PBE gives RbLaMn₄As₄ (rubidium lanthanum manganese arsenide) [C2/m, #12] (+4.5% shear strain between [010] and [001]) a total magnetic moment per atom of 0.00 μ_B/atom.
PET-OMAD-S (machine-learned potential) predicts that Zn3CdS2SeTe [Cm] (+1.5% biaxial strain in the (001) plane) has a volume per atom of 23.8 Å³/atom.
PBEsol predicts that MgZnTe₂ (magnesium zinc telluride) [P3m1, #156] (+2.4% biaxial strain in the (0001) plane) has a volume per atom of 31.5 Å³/atom.
CHGNet 0.3.0 (machine-learned potential) gives CuAg₇O₄ (copper silver oxide) [R-3m, #166] (+2% biaxial strain in the (10-10) plane, other dimensions held) an energy difference ΔE with respect to the unstrained lattice of 4.990 meV atom⁻¹ and a mean in-plane normal stress in the tension-positive convention of 2.129 GPa.
r²SCAN gives V₃Re₇ intermetallic [P3m1, #156] a volume per atom of 14.5 Å³/atom.
RPBE gives MgY₆Ag intermetallic [P-6m2, #187] a volume per atom of 30.0 Å³/atom.
In experiments on NdMnO3 (Pnma), the ordered moment is 3.22 μB (for Mn, 1.5 K, neutron powder diffraction). WC gives NdMnO₃ (neodymium manganese oxide) [Pm-3m, #221] (remark: not the ground state) a D(E) averaged from about 0.2 eV below to about 0.2 eV above EF of 1.608 states/eV per atom, a near-EF spin polarization of 85.06 % and a largest on-site spin moment of 3.213 Bohr magnetons.
Experiment gives MgTiO3 (R-3) a density of 3.85 g/cm³. PBE gives MgTiO3 [Pm-3m] a D_calc of 3.535 g/cm^3, an avg. NN distance rNN of 2.077 Å, a cell parameter a of 3.836 Å and a ⟨dNN⟩ (Mg site, 12-fold coordination) of 2.712 Å.
HSE06 predicts that orthorhombic perovskite AlScO₃ (+1.5% biaxial strain in the (010) plane) has a theoretical energy gap of 6.36 eV.
revTPSS gives MnP-type PdGe [Pnma] (+2% biaxial strain in the (010) plane) a D(E) averaged from about 0.2 eV below to about 0.2 eV above EF of 0.297 states/eV per atom.
In experiments on Si3N4 (P63/m), a = 7.606, c = 2.909 Å (β) and the density is 3170 kg/m³ (β). PBEsol gives β-Si₃N₄ a cell parameter a of 7.621 Å, a c-axis lattice parameter of 2.909 Å, a D_calc of 3.185 g/cm^3, an avg. NN distance rNN of 1.735 Å and a smallest separation between any silicon atom and another atom of 1.732 Å.
r²SCAN gives cubic VSrO₃ (no spin) a D(E) averaged from about 0.4 eV below to about 0.4 eV above EF of 0.331 states/eV per atom and a total energy referenced to the ferromagnetically initialised calculation of 62.46 meV per V atom.
EAM (force field) predicts that TiTaW₂Co₁₂ intermetallic [Amm2, #38] has a G_VRH of 50.14 GPa, a polycrystalline Young's modulus (Hill) of 138.2 GPa, a Poisson's ratio νH in the Hill approximation of 0.378, a polycrystalline P-wave velocity of 4.838 km s⁻¹, a polycrystalline shear wave velocity of 2.144 km s⁻¹ and a θD^el of 311.2 K.
PET-OMAD-S (machine-learned potential) predicts that MgZn₅O₆ (magnesium zinc oxide) [P-4m2, #115] (-0.75% uniaxial strain along [100]) has a volume per atom of 11.8 Å³/atom.
MACE-MPA-0 (machine-learned potential) predicts that Pt₂CuAl intermetallic [P4/mmm, #123] (+3.6% uniaxial strain along [001]) has a lowest zone-center optical phonon frequency (negative if imaginary) of 91.19 cm^-1.
SevenNet-0 (machine-learned potential) predicts that In₂AlGaO₆ (indium aluminum gallium oxide) [Cm, #8] (-4.5% biaxial strain in the (100) plane) has an energy difference ΔE with respect to the unstrained lattice of 38.50 meV atom⁻¹ and a mean in-plane normal stress in the tension-positive convention of -11.18 GPa.
PBE+D3(BJ) gives W₂MoS₆ (tungsten molybdenum sulfide) [Cm, #8] a theoretical smallest valence-to-conduction band gap at the same k-point of 1.447 eV.
r²SCAN predicts that Sn₉Si₃O₁₆ [C222, #21] has a theoretical smallest valence-to-conduction band gap at the same k-point of 1.556 eV.
LDA predicts that AgCuCl₂ (silver copper chloride) [P3m1, #156] (+1.2% biaxial strain in the (0001) plane) has an electron band mass of 0.18 m_0.
PBEsol predicts that Tl₂Pt₁₀AsP [Pmmm, #47] has a volume per atom of 16.2 Å³/atom.
In the lab, unstrained Hg (solid) shows a band gap of 0 eV (a metal, no gap). PBE gives Hg [P6/mmm, #191] (+0.8% uniaxial strain along [0001]) a theoretical energy gap of 0.00 eV.
PBE+D3(BJ) predicts that InB₇N₈ [P-6m2, #187] has a volume per atom of 10.8 Å³/atom.
In the lab, unstrained TaB2 (P6/mmm) shows a band gap of 0 eV (metallic, no gap). PW91 predicts that hexagonal TaB₂ (+3.38% shear strain between [11-20] and [1-100]) has a theoretical energy gap of 0.00 eV.
SevenNet-l3i5+D3(BJ) (machine-learned potential) predicts that Zr₂GeO₆ [P-3m1, #164] has a lowest zone-center optical phonon frequency (negative if imaginary) of -162.6 cm^-1.